* TaMnB<sub>4</sub> [No. 160]: GGA-PBEsol mean atomic volume 9 Å³/atom
* RhNiAl<sub>2</sub> [No. 123]: GGA-PBEsol mean atomic volume 13 Å³/atom
* In<sub>2</sub>GaAl<sub>3</sub>P<sub>6</sub> [No. 8], uniaxial strain ε = -1% along [010]: GGA-PBEsol mean atomic volume 22 Å³/atom
* Hf<sub>3</sub>TaTi<sub>2</sub>N<sub>6</sub> [No. 12], -4.5% isotropic strain within the (001) plane: PET-OMAD-S (machine-learned potential) mean atomic volume 10 Å³/atom
* NbSbI [No. 156]: DFT-LDA mean atomic volume 25 Å³/atom
* lithium metathioborate [No. 156], uniaxial strain ε = -1% along [0001]: DFT-LDA mean atomic volume 14 Å³/atom
* Pt<sub>3</sub>Fe [No. 123]: EAM (force field) mean atomic volume 14 Å³/atom [measured: Pt3Fe (Pm-3m): volume = 14.42 Å³/atom (diffraction)]
* CdCl2-type nickel chloride [No. 166], -2% isotropic strain within the (0001) plane: PET-OMat-S+D3(BJ) (machine-learned potential) mean atomic volume 19 Å³/atom [measured: unstrained NiCl2 (R-3m): volume = 20.31 Å³/atom (diffraction)]
* SrZrNi<sub>2</sub>Ga<sub>2</sub> [No. 44], at a pressure of 0.5 GPa: GGA-PBE mean atomic volume 19 Å³/atom
* CuCoS2 [R-3m]: PET-OMat-S (machine-learned potential) mean atomic volume 14 Å³/atom
* Ga3PAs2 [Imm2], -2.25% uniaxial strain along [001]: PW91 mean atomic volume 23 Å³/atom
* indium antimonide: GGA-PBEsol mean atomic volume 35 Å³/atom [measured: volume = 33.85 Å³/atom (diffraction)]
* ordered MoS<sub>1.75</sub>Se<sub>0.25</sub> [No. 8], uniaxial strain ε = +1% along [010]: r²SCAN+D3(BJ) mean atomic volume 18 Å³/atom
* magnesium tin nitride [No. 160]: GGA-PBEsol mean atomic volume 14 Å³/atom
* Te3MoO12 [R-3], +0.5% biaxial strain in the (0001) plane: GGA-PBE mean atomic volume 13 Å³/atom
* niobium pentoxide [No. 10]: GGA-PBEsol mean atomic volume 14 Å³/atom [measured: Nb2O5 (C2/c): volume = 11.91 Å³/atom (diffraction)]
* Zn2Al2O5 [P63/mmc], at 4 GPa: PET-OMat-S (machine-learned potential) mean atomic volume 10 Å³/atom
* Li2MnF6 [P42/mnm]: GGA-PBEsol mean atomic volume 10 Å³/atom [measured: Li2MnF6 (P-3m1): volume = 10.44 Å³/atom (diffraction)]
* YSc<sub>5</sub>In<sub>2</sub>N<sub>8</sub> [No. 160], uniaxial strain ε = +4.5% along [11-20]: SevenNet-l3i5+D3(BJ) (machine-learned potential) mean atomic volume 12 Å³/atom
* antifluorite Rb2O [Fm-3m]: rev-vdW-DF2 mean atomic volume 26 Å³/atom [measured: volume = 25.52 Å³/atom (diffraction)]
* PtPd<sub>5</sub> [No. 47]: EAM (force field) mean atomic volume 15 Å³/atom
* ZrWC [Ima2]: GGA-PBEsol mean atomic volume 13 Å³/atom
* ordered Cd<sub>0.5</sub>Hg<sub>0.5</sub>Se<sub>0.25</sub>Te<sub>0.75</sub> [No. 160], +1.5% isotropic strain within the (0001) plane: GGA-PBE mean atomic volume 36 Å³/atom
* Ga<sub>2</sub>AlSb<sub>3</sub> [No. 156]: r²SCAN mean atomic volume 29 Å³/atom